First-principles data

At the DFT (r2SCAN) level, a (010)-oriented BeZn2S2Se surface [Imm2, #44] (film thickness 22.2 Å) shows an electron affinity χ of 2.88 eV.

At the DFT (PBEsol) level, tetragonal PbTiO3 [P4mm] shows a low-frequency dielectric constant of 77.8. Experimentally, it has a static permittivity of 200 (ceramic, approximate).

At the DFT (PBEsol) level, cubic perovskite yttrium monoaluminate shows a volume of 10.0 Å³/atom. When YAlO3 (P63/mmc) is measured, the volume is 12.34 Å³/atom (diffraction).

According to PET-OMat-S (machine-learned potential), a (11-20)-oriented Ag2CuAl surface [P3m1, #156] (film thickness 5.7 Å) has a surface energy γ of 0.97 J/m2.

At the DFT (PBEsol) level, Zr substituting for Ta in Ta2O5 [Cmmm] (1 in 8) shows a lattice parameter along the a axis of 3.860 Å, a unit cell dimension b of 13.09 Å, a cell parameter along the c axis of 3.872 Å, an average distance from the dopant site to its 6 nearest neighbors of 2.081 Å and a ΔV/V (per-atom volumes) of 1.403 %.

At the DFT (PBEsol) level, neutral N_i in TiTaC2 [R-3m, #166] (vs. pure elements, 28 atoms/cell) shows a formation energy of 3.71 eV.

At the hybrid DFT (HSE06) level, H4MnO2Br2 [C2/m, #12] shows a highest spin moment of any atom of 4.595 μB.

At the DFT (PBE) level, Ga2PSb [P3m1] shows a volume of 25.3 Å³/atom.